Calculated properties

ReMoO6 in P4/mmm, +2% biaxial strain in the (001) plane | PET-MAD-S 1.6 (machine-learned potential) | E_strained − E_unstrained: 19.65 meV atom⁻¹ | direction-averaged in-plane stress σip (positive for tension): 11.22 GPa
In2GaP3 in P3m1 | GFN1-xTB (tight binding) | V/N: 25 Å^3/atom
monoclinic MoTiN2 in C2/m | PET-MAD-S 1.6 (machine-learned potential) | ΔEf: -1.2 eV per atom
Ag2TaNbO6 in R-3 | DFT (PBE) | ρ: 7.822 g cm⁻³ | mean nearest-neighbour distance: 2.096 Å | lattice parameter a: 5.560 Å | lattice parameter c: 13.93 Å | average distance from the Ag site to its 3 nearest neighbors: 2.451 Å
germanium monoselenide, 2D slab, strained -0.8% along both in-plane axes | DFT (PBEsol) | mean nearest-neighbour distance: 2.505 Å | thickness t measured between outermost atomic centres: 2.661 Å | min. Ge–1NN distance: 2.505 Å | first-shell Ge bond distance (max.): 2.664 Å
orthorhombic niobium subcarbide in Pnma, uniaxial strain ε = -0.8% along [010] | vdW-DF-cx | mean density of states in a window of roughly ±0.4 eV centred on EF: 0.440 states/eV per atom | E_strained − E_unstrained: 0.917 meV atom⁻¹ | uniaxial normal stress (compression negative): -2.925 GPa
rhombohedral carbon in R-3 | MS2 | theoretical band gap Eg: 4.1 eV; vs expt.: C (diamond, Fd-3m): band gap 5.5 eV (298 K)
orthorhombic ordered Ge0.5Si0.5O2 in Pmn2_1, ε_biax = +1.6% in the (001) plane | DFT (PBEsol) | first-shell Ge bond distance (max.): 1.943 Å | strain component in the direction normal to (001): -1.559 %
monoclinic ordered In0.25Ga0.5Al0.25As in Cm | DFT-LDA | ΔEf: -0.3 eV per atom
tetragonal Ni2BaAs2 | r2SCAN meta-GGA | density of states at the Fermi level: 0.721 states/eV per atom
orthorhombic ordered Hf0.5Zr0.5O2 in Cmmm, ε_biax = +3% in the (001) plane | DFT (PBEsol) (remark: without LO-TO splitting) | highest phonon wavenumber at q = 0 (without LO–TO splitting): 731 cm-1
trigonal AlGaNSb in P3m1 | DFT (PBEsol) | V/N: 18 Å^3/atom
rhombohedral ScMn2BiO6 in R3, ε_biax = -0.8% in the (0001) plane | DFT (PBE) | magnetic moment: 0.8 μB per atom
orthorhombic SnCaRb2IBr5 in Pmmm | DFT (PBEsol) | theoretical direct gap Eg,dir: 0.993 eV
double perovskite Ba2ScNbO6 in Fm-3m | LAK | V/N: 15 Å^3/atom
hexagonal lanthanum(III) oxide in P-3m1 | DFT (PBE) | V/N: 17 Å^3/atom; vs expt.: La2O3 (Ia-3): volume 18.62 Å³/atom (diffraction)